Simulation summary

When Sc2MgZn3 [P-3m1] is calculated with isotropic Eliashberg theory in r2SCAN, the superconducting transition temperature from isotropic Eliashberg theory is 0.0 K. When Na5TaO5 [C2/c] is calculated with DFT (r2SCAN), the bulk modulus K is 62 GPa. We ran r2SCAN+U on Sr3Co2O6 [C2/c] and found that its net magnetization is 0.00 μB per atom. Experiment gives Sr3Co2O6 (R-3c) a saturation moment per atom of 0.4091 μB (powder, in a saturating field, SQUID magnetometry). We ran G₀W₀@r2SCAN on Ca7W4O19 [C2/m] and found that its fast impact-ionisation onset E_onset (electrons, G0W0) is 9.12 eV, its calculated G0W0 band gap used for the impact ionization rates is 4.65 eV, its hole energy at the onset of rapid impact ionization from G₀W₀ is 16.7 eV and its G0W0 electron lifetime at 15 eV above the CBM is 1.09 fs. When Ba2La2ZnW2O12 [R-3] is calculated with DFT (r2SCAN), the bulk modulus K is 114 GPa. We ran DFT (r2SCAN) on rutile VO2 [P42/mnm] and found that its volume is 9.7 Å³ per atom. In experiments on it, the volume is 9.77 Å³/atom (diffraction). When MgZnTe2 [P-4m2] is calculated with DFT (r2SCAN), the ion-clamped dielectric constant (r²SCAN) is 6.26. When MgTi2N3 [Immm] (spin-orbit: if heavy) is calculated with DFT (r2SCAN), the line resistivity at 8 nm linewidth and 300 K (square cross-section, r2SCAN with any spin-orbit coupling correction) is 33.1 μΩ-cm. We ran r2SCAN+rVV10 on Co8Pt3 [C2/m] and found that its maximum atomic magnetic moment μ_max is 2.08 Bohr magnetons, its μ_0M_s is 1.44 T, its unsigned degree of spin polarisation at E_F is 71 % and its energy of the lowest non-ferromagnetic order relative to the ferromagnetic state is 66 meV per magnetic atom. When Sc3Al5O12 [Ia-3d] (temperature: 300) is calculated with Boltzmann equation in PBEsol, the mean frequency-normalised phonon broadening at 300 K from Boltzmann transport with the PBEsol functional is 3.02 %. We ran r2SCAN+rVV10 on Zn2Sn2Sb3As [C2] and found that its lattice thermal conductivity along the a axis at 300 K from the Boltzmann transport equation with r2SCAN is 11.04 W/mK, its r2SCAN lattice thermal conductivity κ_L in the b direction at 300 K from the phonon Boltzmann equation is 10.93 W/mK, its lattice contribution to the c-axis thermal conductivity at 300 K from Boltzmann transport theory at the r2SCAN level is 10.91 W/mK, its cutoff MFP giving half of the total lattice thermal conductivity at 300 K by the BTE with the r2SCAN meta-GGA is 200.6 nm, its average lattice thermal conductivity κ_L at 300 K without isotope scattering (Boltzmann transport equation, r2SCAN) is 11.15 W/mK and its four-phonon scattering rate of heat-carrying phonons normalized to their total rate at 300 K (Boltzmann equation, r2SCAN functional) is 11.9 %. We ran r2SCAN+rVV10 on pseudowollastonite-type strontium germanate and found that its density ρ is 4.39 g cm⁻³, its energy above the lowest-energy combination of other phases is 11 meV per atom and its cohesive energy per atom is 5.47 eV atom⁻¹. When SrGeO3 (triclinic, P-1) is measured, the density is 4.47 g/cm³ (direct density measurement). When Ti3Pd2 [I4/mmm] is calculated with DFT (r2SCAN), the density ρ is 7.50 g cm⁻³, the energy above the lowest-energy combination of other phases is 15 meV per atom, the cohesive energy per atom is 4.93 eV atom⁻¹ and the electronic DOS g(E_F) is 0.75 per eV per atom. When Sc4SeS5 [Cm] (temperature: 300) is calculated with DFT (r2SCAN), the lattice contribution to the c-axis thermal conductivity at 300 K from Boltzmann transport theory at the r2SCAN level is 4.32 W/mK. We ran Boltzmann equation in the hybrid HSE06 on Sc2GaTe [Cmcm] and found that its coherence fraction κ_C/κ_L at 300 K (HSE06, BTE) is 1.83 % and its average frequency-normalised phonon broadening at 300 K at the HSE06 level is 1.0 %. When Cu2ZnSiSe3S [Cm] is calculated with hybrid DFT (HSE06), the calculated VBM–CBM gap is 1.79 eV.